Simulation summary

| formula | space group | system | functional | remark | result | measured |
|---|---|---|---|---|---|---|
| TiZr2N3 | P-3m1 | -0.5% biaxial strain in the (0001) plane | GGA-PBEsol | - | cell volume per atom 10.9 Å^3/atom | - |
| ordered Si2.5Ge0.5N4 | Pm | - | PET-OMat-S (machine-learned potential) | - | cell volume per atom 10.9 Å^3/atom | - |
| Bi2Ag3SbS6 | P-3m1 | - | GGA-PBE | doubtful: the gap is so narrow that the bands may be inverted | hole effective mass (harmonic mean over directions) 0.289 m_e | - |
| BiAu2SbSe4 | Cc | on the lattice of Au2BiSbS4 | r²SCAN+rVV10 | - | hole effective mass (harmonic mean over directions) 0.719 m_e | - |
| Ni2Co3Si10 | C2/m | +3% uniaxial strain along [010], other dimensions held | GGA-PBE | - | mean distance to the closest neighbouring atom 2.323 Å; minimum distance from Ni to its nearest neighbors 2.343 Å; longest Ni bond length in the first coordination shell 2.382 Å | - |
| ordered Mg0.25Cd0.5Zn0.25O | Amm2 | -3.6% biaxial strain in the (001) plane | GGA-PBEsol | - | E(ε) − E(0) 9.232 meV atom⁻¹; mean biaxial stress (tension positive) -2.901 GPa | - |
| Nb2Zr2HfN5 | R3m | at 12 GPa | r²SCAN+SOC | - | electronic DOS in a window of about ±0.2 eV centered on the Fermi energy 0.326 states/eV per atom | - |
| PbHgLi2 | P63/mmc | - | PET-OMat-S (machine-learned potential) | - | K_0 22 GPa | - |
| rock-salt lead(II) selenide | Fm-3m | started as R3m | MACE-MPA-0 (machine-learned potential) | doubtful: it includes the strain energy of another functional's geometry | E_form -0.57 eV atom⁻¹ | formation enthalpy = -24.6 kcal/mol (298 K) |
| pyrite-type platinum diantimonide | - | +2% biaxial strain in the (001) plane | r²SCAN | - | cell volume per atom 23.6 Å^3/atom | unstrained PtSb2 (Pa-3): volume = 22.28 Å³/atom (diffraction) |
| CoFe2V | P4/mmm | - | GGA-PBEsol | doubtful | electronic DOS in a window of about ±0.2 eV centered on the Fermi energy 1.012 states/eV per atom; mean Fermi speed 2.184 10⁵ m/s; spin polarization near the Fermi level -63.22 %; largest local spin magnetic moment μ_spin 1.787 Bohr magnetons | - |
| Pd2PtHfGe2 | P2/m | - | GGA-PBE | - | minimum distance from Pd to its nearest neighbors 2.547 Å; longest Pd bond length in the first coordination shell 3.229 Å | - |
| Na5AgTe3 | P-62m | - | GGA-PBE | doubtful: it includes the strain energy of another functional's geometry | E_form -0.68 eV atom⁻¹ | - |
| Ni2Nb8SiSb | P422 | - | PET-OMat-S (machine-learned potential) | - | E_form -0.17 eV atom⁻¹ | - |
| NiAs-type MnSe | P63/mmc | - | B3LYP | - | magnetization M 0.00 Bohr magnetons per atom | - |
| Cd2Bi2O7 | C2/m | - | GGA-PBE | without LO-TO splitting | highest optical phonon frequency at Γ 680 cm-1 | - |
| titanium aluminide | Cmmm | on the lattice of MoAl | WC | doubtful | mean Fermi speed 3.484 10⁵ m/s | - |
| ordered Ge0.5Si0.5O2 | P-3m1 | - | HSE06@PBE | - | calculated direct band gap 5.559 eV | - |
| ordered ZnS0.5Se0.5 | P3m1 | -3% biaxial strain in the (0001) plane | GGA-PBE | - | calculated electronic band gap 1.35 eV | - |
| Cu2Au3Pd2Si3 | P2/m | +1.6% uniaxial strain along [010] | MACE-MPA-0 (machine-learned potential) | - | E(ε) − E(0) 0.704 meV atom⁻¹; uniaxial stress σ (positive in tension) 0.835 GPa | - |
| germanium(IV) nitride | P31c | -2.4% biaxial strain in the (0001) plane, other dimensions held | HSE06@PBE | - | calculated direct band gap 4.349 eV | - |
| KSbSe2 | P2/c | -4.5% biaxial strain in the (100) plane | HSE06@PBE | - | calculated direct band gap 1.660 eV | - |
| ordered Ru2Hf0.5Zr0.5Si2 | P4/mmm | - | r²SCAN | - | electronic DOS in a window of about ±0.2 eV centered on the Fermi energy 0.351 states/eV per atom | - |
| Pb3BiRb2 | R-3m | - | r²SCAN | - | calculated electronic band gap 0.00 eV | - |
| MnTi2O4 | Fd-3m | - | SCAN | - | magnetization M 0.43 Bohr magnetons per atom | - |
| ordered Hf0.5Zr0.5C | P4/mmm | -1.5% uniaxial strain along [100] | rSCAN | - | electronic DOS in a window of about ±0.2 eV centered on the Fermi energy 0.118 states/eV per atom | - |
| CrAgSSe | R3m | at 6 GPa | GGA-PBE | - | largest local spin magnetic moment μ_spin 2.693 Bohr magnetons | - |
| ordered Sn0.5Ge0.5 | P63/mmc | - | DFT-LDA | doubtful: it relaxed to a cell whose proportions differ from the given one's by over 8% | E_form 0.15 eV atom⁻¹ | - |
| LuY3La2O9 | Cm | -1% biaxial strain in the (100) plane | SevenNet-0 (machine-learned potential) | - | cell volume per atom 14.7 Å^3/atom | - |
| NbReS2Te2 | - | 2D sheet | GGA-PBE | doubtful | electron affinity (EA) 3.50 eV | - |
| ordered AlP0.875As0.125 | R3m | -1.5% biaxial strain in the (0001) plane | GGA-PBE | - | electron effective mass 0.33 m_e | - |
| Na2LiNi3O6 | P-1 | -1.5% biaxial strain in the (010) plane | GGA-PBE | - | electronic DOS in a window of about ±0.4 eV centered on the Fermi energy 0.301 states/eV per atom; spin polarization near the Fermi level 92.36 %; largest local spin magnetic moment μ_spin 0.826 Bohr magnetons | - |